Ru5NiSi6 (C2/m) / MACE-MPA-0 (machine-learned potential) (remark: without LO-TO splitting) / top zone-centre optical mode 386 cm^-1
Fe3Pt2Ni (C2/m) / DFT (PBEsol) (remark: without LO-TO splitting) / top zone-centre optical mode 284 cm^-1
Cd8SeTe7 (No. 160) / Stillinger-Weber (force field) (remark: without LO-TO splitting) / top zone-centre optical mode 232 cm^-1
In2Ge (Fm-3m) / WC (remark: without LO-TO splitting) / top zone-centre optical mode 120 cm^-1
Cr2HgN (No. 59) / DFT (PBEsol) (remark: without LO-TO splitting) / top zone-centre optical mode 573 cm^-1
beta-InSe, at p = 0.5 GPa / rev-vdW-DF2 (remark: without LO-TO splitting) / top zone-centre optical mode 221 cm^-1 [experimental value: InSe (P63/mmc) at ambient pressure: highest zone-centre phonon = 227 cm⁻¹ (micro-Raman at room temperature)]
MnFeCo20Cu2 (No. 38) / SevenNet-0 (machine-learned potential) (remark: without LO-TO splitting) / top zone-centre optical mode 288 cm^-1
Co3Cu3Sn2 (No. 38) / PET-OMat-S (machine-learned potential) (remark: without LO-TO splitting) / top zone-centre optical mode 237 cm^-1
Sr2PtNiO6 (No. 148) / PET-OMat-S (machine-learned potential) (remark: without LO-TO splitting) / top zone-centre optical mode 649 cm^-1
NiCo3 (No. 123) / MACE-MPA-0 (machine-learned potential) (remark: without LO-TO splitting) / top zone-centre optical mode 235 cm^-1
Sr2PdCd (No. 123) / PET-MAD-S 1.6 (machine-learned potential) (remark: without LO-TO splitting) / top zone-centre optical mode 140 cm^-1
Y2AuZn3 (No. 99) / DFT (PBEsol) (remark: without LO-TO splitting) / top zone-centre optical mode 170 cm^-1
Co3Al2 (No. 123) / MACE-MPA-0 (machine-learned potential) (remark: without LO-TO splitting) / top zone-centre optical mode 367 cm^-1
Sr2CoO3H (Immm) / SevenNet-l3i5 (machine-learned potential) (remark: without LO-TO splitting) / top zone-centre optical mode 630 cm^-1
RbScHf2O6 (No. 123) / DFT (PBEsol) (remark: without LO-TO splitting) / top zone-centre optical mode 696 cm^-1
InSbS3Se (No. 1) / PET-OMat-S (machine-learned potential) (remark: without LO-TO splitting) / top zone-centre optical mode 352 cm^-1